Computed values

formula & symmetry & system & functional & remark & result & observed \\
\hline
BaSr$_2$ZnSb$_2$O & I4mm & - & hybrid DFT (HSE06) & doubtful: it includes the strain energy of another functional's geometry & energy of formation -1.19 eV/atom & - \\
Ni$_2$GaS$_3$ & Cm & Cm-type ordering & r2SCAN-L & - & density of states within about 0.4 eV of the Fermi level 0.525 states/eV per atom & - \\
Zn2Sn2AsP2Sb & P1 & - & TASK & - & theoretical smallest direct gap 0.980 eV & - \\
Ga7AlN4P4 & P3m1 & - & DFT (r2SCAN) & - & volume 15.6 Å³/atom & - \\
BaNiGe$_3$ & I4mm & - & MACE-MPA-0 (machine-learned potential) & - & bulk modulus 67 GPa & - \\
ZnSe & R3m & - & SevenNet-0 (machine-learned potential) & - & volume 23.7 Å³/atom & ZnSe (F-43m): volume = 22.55 Å³/atom (diffraction) \\
CsKCa$_2$Bi$_2$ & P4mm & - & DFT-PBEsol & without LO-TO splitting & top optical phonon 185 cm-1 & - \\
HfFePd6 & P4/mmm & -1.6% biaxial strain in the (001) plane & DFT-PBEsol & - & theoretical band gap 0.00 eV & - \\
Ba$_3$CaPb$_2$O$_8$ & P$\bar{3}$m1 & - & DFT (r2SCAN) & - & energy of formation -2.15 eV/atom & - \\
Ta5Pd2 & I4/mmm & +3.6% uniaxial strain along [100] & DFT (r2SCAN) & - & density of states within about 0.2 eV of the Fermi level 0.839 states/eV per atom; uniaxial stress, positive in tension 4.450 GPa & - \\
FeBi$_2$O$_6$ & Pnnm & under 10 GPa & LDA+U & - & net moment 0.36 μB/atom & - \\
CaLaPt$_2$Ni$_6$B$_2$ & P6/mmm & (0001) biaxial strain, ε = +2% & MN15-L & - & reflectance at 589 nm 55.28 %; refractive index at 589 nm 3.393; extinction coefficient at 589 nm 3.324; refractive index at 193 nm 1.312; extinction coefficient at 193 nm 1.696 & - \\